Simulation summary

PBE+D3(BJ) run on K3HI2 (P4/mmm), on the lattice of Rb3HI2 (remark: without LO-TO splitting) finished: highest Γ-point phonon frequency = 627 cm-1
PBE run on hcp Pd (P63/mmc) (remark: doubtful) finished: density of states at the Fermi level = 2.636 states/eV per atom
PBE+D3(BJ) run on AlBNSb (R3m, No. 160) finished: V/N = 14.5 Å³/atom
MACE-MPA-0 (machine-learned potential) run on CdHgSSe (P3m1, No. 156), uniaxially strained by -0.8% along [0001] finished: V/N = 28.6 Å³/atom
PBEsol run on perovskite KZnF3 (Pm-3m), +2% uniaxial strain along [001], other dimensions held finished: static dielectric constant = 10.4 [lab value: unstrained KZnF3 (Pm-3m): static permittivity 8.6 (single crystal, infrared reflectivity at room temperature)]
WC run on FeCoCu (P3m1), on the lattice of FeCoPt finished: net magnetization = 1.39 μB per atom
LDA run on C (carbon) (R-3m, No. 166), uniaxially strained by +0.5% along [11-20] finished: V/N = 8.7 Å³/atom [lab value: unstrained C (Fd-3m): volume 5.67 Å³/atom (303 K, diffraction)]
PBEsol run on AuAgIn (P6_3/mmc, No. 194) finished: V/N = 18.4 Å³/atom
PBE run on NaLaTi2O6 (sodium lanthanum titanate) (Imm2, No. 44) finished: calculated E_g (direct) = 2.170 eV
LDA run on SnGe3Se4 (Pm, No. 6), (001) biaxial strain, ε_∥ = +1.5%, ε_⊥ = 0 finished: hole eff. mass (directional harmonic avg.) = 0.471 mₑ
PBEsol run on PtNi5Si3 (Amm2), -2.4% biaxial strain in the (001) plane finished: V/N = 11.4 Å³/atom
LDA run on TiHfO4 (F-43m), +0.5% biaxial strain in the (001) plane finished: V/N = 26.4 Å³/atom
PBEsol run on Ga3Al3N5P (Cm, No. 8), ε_biax = +3% in the (001) plane finished: lattice constant a = 12.49 Å, b-axis lattice constant = 3.353 Å, cell length c = 7.554 Å, D_calc = 4.266 g/cc, mean NN distance = 1.959 Å, minimum first-shell distance around Al = 1.854 Å
PW91 run on MoHfO4 (Cmmm, No. 65), under 8 GPa pressure finished: net magnetization = 0.33 μB per atom
HSE06@PBE run on SnZnSi2O6 (C2/c, No. 15), ε_biax = +1.5% in the (100) plane finished: calculated E_g (direct) = 4.300 eV
AM05 run on RuFeSi4 (P4/mmm, No. 123) finished: V/N = 13.6 Å³/atom